We ran DFT-HSE06 on trigonal Sr(IO<sub>3</sub>)<sub>2</sub> in P-3 and found that its computed band gap is 5.24 eV.
We ran DFT-r2SCAN on rhombohedral Ca<sub>2</sub>Cu<sub>2</sub>I in R-3m and found that its formation energy is -0.65 eV/atom.
We ran rev-vdW-DF2 on orthorhombic SO<sub>2</sub> in Aea2 and found that its volume is 17.8 Å³/atom. When it is measured, the volume is 18.45 Å³/atom (143 K, diffraction).
When cubic LiMgPt<sub>2</sub> in Fm-3m is calculated with phonons alone in r2SCAN, at 300 K, the mean free path of electrons at 300 K in r2SCAN is 35.2 nm.
We ran r2SCAN+rVV10 on tetragonal Pd<sub>5</sub>CdAs in P4/mmm and found that its computed band gap is 0.00 eV.
We ran a relaxation time of 10 fs in r2SCAN with spin-orbit coupling on cubic La<sub>4</sub>AsP<sub>3</sub> in Pm-3m (temperature: 300, doping: 20) and found that its peak power factor with electrons at 300 K for 10 fs is 7.7 μW/(cm K²) and its peak power factor with holes at 300 K for 10 fs is 6.8 μW/(cm K²).
When Li6NCl3 in I4/m is calculated with r2SCAN+D4, the volume is 15.2 Å³/atom.
We ran r2SCAN, of the electrons alone on Ra2SrBr6 in P-62m and found that its birefringence is 0.032 and its refractive index is 1.865.
When cubic MgBe<sub>13</sub> in Fm-3c is calculated with DFT-r2SCAN, the computed band gap is 0.00 eV.
We ran DFT-HSE06 on orthorhombic BaLa<sub>2</sub>MgO<sub>5</sub> in Immm and found that its formation energy is -3.13 eV/atom.
We ran rev-vdW-DF2 on SO2Cl2 in Fdd2 and found that its density is 2.08 g/cm³ and its energy above competing phases is -53 meV/atom.
We ran DFT-r2SCAN on PbDy2Si2S8 in C2/c and found that its volume is 22.8 Å³/atom.
When rhombohedral SrAg<sub>4</sub>Bi<sub>2</sub> in R-3m is calculated with optB86b-vdW, the volume is 24.1 Å³/atom.
We ran Boltzmann equation in r2SCAN on Sc2AlO3(BO3) in C2/m (temperature: 300) and found that its mean lattice thermal conductivity at 300 K by the Boltzmann equation in r2SCAN is 7.79 W/(m K).
We ran DFT-r2SCAN on trigonal NaLiCdO<sub>2</sub> in P3m1 and found that its holes' distance to the next band at their edge is 0.00 eV, its holes' least distance to the next band, among the states near their edge is 0.00 eV, its distance from the electrons' edge to the other spin's is 0.00 eV and its distance from the holes' edge to the other spin's is 0.00 eV.
We ran DFT-HSE06 on PbCl2-type CaF<sub>2</sub> and found that its electronic permittivity is 2.23, its lowest optical vibration is 84 cm⁻¹ and its top vibration frequency is 496 cm⁻¹. In experiments on CaF2 (fluorite, Fm-3m), the electronic permittivity is 2.05 (300 K, FT-IR reflectivity and transmittance with Lorentz fit).
When Be3PoBr4 in P1 is calculated with r2SCAN+rVV10, the density is 4.66 g/cm³, the energy above competing phases is 86 meV/atom and the cohesive energy is 3.30 eV/atom.
We ran DFT-r2SCAN on tetragonal TeSeO<sub>4</sub> in P4<sub>2</sub>/m and found that its computed band gap is 3.99 eV.
We ran anisotropic Eliashberg theory in PBEsol on Li5Zn4 in P-3m1 and found that its superconducting temperature by anisotropic Eliashberg theory is 0.6 K.
When BaSn3 in P63/mmc is calculated with anisotropic Eliashberg theory in PBEsol, the superconducting temperature by anisotropic Eliashberg theory is 1.5 K.
When tetragonal InSn<sub>2</sub>I<sub>5</sub> in I4/mcm is calculated with PBEsol, on the structure from r2SCAN+rVV10, the electronic permittivity in PBEsol is 8.9.
We ran rev-vdW-DF2 on NbOBr2 in Cm and found that its volume is 22.8 Å³/atom.
We ran r2SCAN+rVV10 on tetragonal LaCu<sub>5</sub>PO in P4/nmm and found that its highest plasma frequency of any direction is 4.50 eV and its difference between the highest and the lowest plasma frequency is 3.59 eV.
When rhombohedral Y<sub>2</sub>CoAlO<sub>6</sub> in R-3 is calculated with r2SCAN+U, the net magnetic moment is 0.00 μB/atom.
When orthorhombic Cr<sub>3</sub>GeC in Cmcm is calculated with DFT-r2SCAN, the formation energy is -0.04 eV/atom.
When SrZrPt in F-43m is calculated with DFT-r2SCAN, the width of the clear window above the lowest plasmon is 0.00 eV, the width of the hyperbolic range of photon energy is 0.00 eV, the chroma C* is 16, the lightness L* is 74, the redness a* is 12 and the yellowness b* is 11.
When PdBi in P63/mmc is calculated with DFT-r2SCAN, the volume is 22.6 Å³/atom. In the lab, it shows a volume of 22.04 Å³/atom (diffraction).
When orthorhombic Ba<sub>8</sub>Hf<sub>7</sub>TiO<sub>24</sub> in Amm2 is calculated with DFT-r2SCAN, the net magnetic moment is 0.00 μB/atom.
We ran DFT-r2SCAN on C49 HfSi<sub>2</sub> in Cmcm and found that its formation energy is -0.56 eV/atom.
When orthorhombic CsScO<sub>2</sub> in Pna2<sub>1</sub> is calculated with DFT-r2SCAN, the volume is 21.0 Å³/atom.
When tetragonal Li<sub>2</sub>CuSn<sub>2</sub> in I4<sub>1</sub>/amd is calculated with DFT-r2SCAN, the phonon-limited resistivity at 300 K along the best direction is 11.45 μΩ cm, the ratio of the highest to the lowest resistivity by direction is 1.27, the phonon-limited resistivity at 77 K by Ziman's formula in r2SCAN is 1.90 μΩ cm, the rise of the phonon-limited resistivity with temperature at 300 K in r2SCAN is 0.369 % per K, the Drude lifetime of the electrons at 300 K in r2SCAN is 15.4 fs and the plasma energy in r2SCAN is 5.07 eV.
When monoclinic HgGa<sub>2</sub>Se<sub>4</sub> in C2/m is calculated with a calculation of effective masses (r2SCAN on HSE06+D3's structure, without spin-orbit coupling), the hole mass in the lightest direction is 0.17 mₑ, the hole mass in the heaviest direction is 30.07 mₑ, the holes' distance to the next band at their edge is 0.10 eV, the electrons' least distance to the next band, among the states near their edge is 0.06 eV and the holes' least distance to the next band, among the states near their edge is 0.01 eV.